First-principles data

At the LDA level, KRbAl<sub>2</sub>Te<sub>4</sub> in P2/m shows a lowest optical phonon at the zone centre (negative if imaginary) of 39.82 cm⁻¹, a mean electronic relative permittivity of 5.847 and a long-wavelength refractive index (mean over directions) of 2.418.
At the r²SCAN level, Cs<sub>2</sub>MgI<sub>2</sub>Cl<sub>2</sub> in I4/mmm (ε_[100] = -1.5%, uniaxial) (remark: without LO-TO splitting) shows a highest zone-center phonon frequency of 216 cm-1.
At the HSE06 level, Mg<sub>2</sub>CdHg<sub>4</sub>S<sub>7</sub> in R3m (+1% biaxial strain parallel to (0001)) shows a volume of 25.2 Å³/atom.
According to r²SCAN, Ru<sub>2</sub>Si<sub>3</sub> in P6<sub>3</sub>/mmc has a volume of 14.7 Å³/atom. In experiments on Ru2Si3 (P-4c2), the volume is 13.47 Å³/atom (diffraction).
At the HSE06+D3(BJ) level, Cd<sub>6</sub>TeS<sub>5</sub> in Cm shows a volume of 25.1 Å³/atom.
According to LDA, Nb<sub>4</sub>B<sub>2</sub>SnGe in P-6m2 has a formation energy of -0.54 eV/atom.
According to r²SCAN, Ca<sub>2</sub>Ag<sub>3</sub>AuIn<sub>2</sub> in P-4m2 has a volume of 21.4 Å³/atom.
At the LDA level, LiInS2 in P-4m2 (remark: without LO-TO splitting) shows a highest zone-center phonon frequency of 408 cm-1. As measured, LiInS2 (Pna21) has a highest zone-centre phonon of 400.4 cm⁻¹ (single crystal, polarized infrared reflectivity fit).
According to HSE06, VTaNbC<sub>3</sub> in C2 has a volume of 10.3 Å³/atom.
According to QSGW, LiTiNO in Pmmn has a calculated smallest direct gap of 2.758 eV.
At the HSE06 level, CoAsS in Pmn2<sub>1</sub> shows a calculated band gap of 0.84 eV. Experiment gives CoAsS (cobaltite, Pca21) a band gap of 0.75 eV (298 K).
According to HSE06, InAl<sub>4</sub>P<sub>4</sub>N in R3m has a calculated smallest direct gap of 0.497 eV.
At the TPSS level, Ru (ε_[0001] = -1.5%, uniaxial) shows a calculated band gap of 0.00 eV. When unstrained Ru (hexagonal, P63/mmc) is measured, the band gap is 0 eV (a metal, no gap).
At the LDA level, VNb<sub>5</sub>N<sub>6</sub> in P-62m shows a density of states within about 0.4 eV of the Fermi level of 0.262 states/eV per atom.
According to r²SCAN, Zr4PtGa in I422 has a phonon-limited resistivity at 300 K of 103.0 μΩ cm.
According to r²SCAN, Zr<sub>2</sub>Ga in I4/mcm has a density of states within about 0.2 eV of the Fermi level of 0.919 states/eV per atom.
According to PBEsol, Sc4InSiC2 in P-6m2 has an elastic constant C33 of 201.2 GPa, an elastic constant C44 of 53.71 GPa, a Poisson's ratio (Hill average) of 0.237, a longitudinal speed of sound in a polycrystal of 6.573 km/s, a transverse speed of sound in a polycrystal of 3.861 km/s and an elastic Debye temperature of 495.6 K.
At the HISS level, PtAg<sub>3</sub> in Pm-3m (ε_[001] = +2%, uniaxial) shows a calculated band gap of 0.00 eV.
At the PBEsol level, Ti<sub>3</sub>Au in P4/mmm shows a calculated band gap of 0.00 eV. In the lab, Ti3Au (A15, Pm-3n) shows a band gap of 0 eV (a metal, no gap).
According to r2SCAN+rVV10, MgLaRu2Ge2 in P4mm has a density of states within about 0.2 eV of the Fermi level of 0.376 states/eV per atom.
According to PBEsol, CaPd<sub>2</sub> in Imma has a volume of 19.6 Å³/atom.
According to PBEsol on HSE06 bands+SOC, KBeAs in P-6m2 has an electron mobility at 300 K (mean over directions) of 76.29 cm²/(V s), an electron mobility at 300 K (in the basal plane) of 87.70 cm²/(V s), an electron mobility at 300 K (along c) of 53.47 cm²/(V s), a hole mobility at 300 K (mean over directions) of 60.32 cm²/(V s), a hole mobility at 300 K (in the basal plane) of 88.27 cm²/(V s) and a hole mobility at 300 K (along c) of 4.421 cm²/(V s).
According to r²SCAN, Rh<sub>2</sub>CuInB in P4/mmm has a calculated band gap of 0.00 eV.
According to GAM, CaZn<sub>2</sub>SeO<sub>6</sub> in R-3 (in the CaZn<sub>2</sub>TeO<sub>6</sub> lattice) has a mean electronic relative permittivity of 4.008, a long-wavelength refractive index (mean over directions) of 2.002 and a birefringence (extraordinary less ordinary index) of -0.168.